First-principles data

According to DFT (PBEsol), the (110) face of rock-salt ZrN (space group Fm-3m, #225) (8.1 Å film) has a density of states within about 0.2 eV of the Fermi level of 0.516 states/eV per atom.
At the DFT (PBEsol) level, the (010) face of ordered Sn0.5Si0.5O2 (space group Cmmm, #65) (9.7 Å film) shows an ionization potential of 7.02 eV.
At the DFT (PBEsol) level, a Sn dopant on a Si site (SnSi) (site 2 of 5) in ordered TiSi0.875Ge0.125 (space group C2/m, #12) (1 in 14) shows a lattice constant a of 8.603 Å, a lattice constant b of 7.242 Å, a lattice constant c of 7.580 Å, a mean distance from the doped site to its 12 nearest neighbours of 2.845 Å and a change in volume per atom of 2.969 %.
At the r2SCAN meta-GGA level, the (010) surface of YScO3 (space group P21/m) (5.6 Å film) shows a surface energy of 1.41 J/m².
According to revPBE+D3(BJ), the (100) face of LaSH (space group P4/nmm, #129) (12.2 Å film) has a computed band gap of 0.81 eV.
At the DFT (PBE) level, GeSn2N4 (space group I-42d, #122) (remark: doubtful) shows a hole mass (harmonic mean over directions) of 1.317 m_e.
At the DFT (PBE) level, In2Ga4N3As3 (space group P3m1, #156) shows a formation energy of 0.03 eV per atom.
At the DFT (PBE) level, the (110) face of vanadium ruthenium silicide (VRuSi) (space group F-43m, #216) (8.0 Å film) (remark: doubtful: it includes the strain energy of another functional's geometry) shows a surface energy of 1.98 J/m².
According to MACE-MPA-0 (machine-learned potential), LuScPCl (space group R3m, #160) (remark: doubtful: it relaxed to a cell whose proportions differ from the given one's by over 8%) has a formation energy of -1.52 eV per atom.
According to r2SCAN meta-GGA, Fe substituting for Ni in NiSi2 (space group Fm-3m) (1 in 8) (remark: doubtful: it includes the strain energy of another functional's geometry) has a substitution energy of -0.42 eV.
At the r2SCAN meta-GGA level, the (100) surface of MnP-type PdGe (space group Pnma) (11.4 Å film) shows a density of states within about 0.2 eV of the Fermi level of 0.381 states/eV per atom.
According to MACE-MPA-0 (machine-learned potential), 4H-Ag (space group P63/mmc, #194) has a volume of 18.0 Å³ per atom. When it is measured, the volume is 18.04 Å³/atom (diffraction).
According to EAM (force field), the (100) face of ordered W0.4Mo0.6 (space group C2/m, #12) (19.2 Å film) has a surface energy of 2.54 J/m².
According to DFT (PBEsol), intermetallic RuRh3Al4 (space group Im-3m, #229) has a formation energy of -1.03 eV per atom.
According to DFT (PBEsol), Si3GeSn2 (space group I-4m2) has a volume of 25.0 Å³ per atom.
According to DFT (PBEsol), the (001) face of cobalt nickel boride (CoNiB2) (space group P21/m, #11) (16.0 Å film) has a work function of 4.70 eV.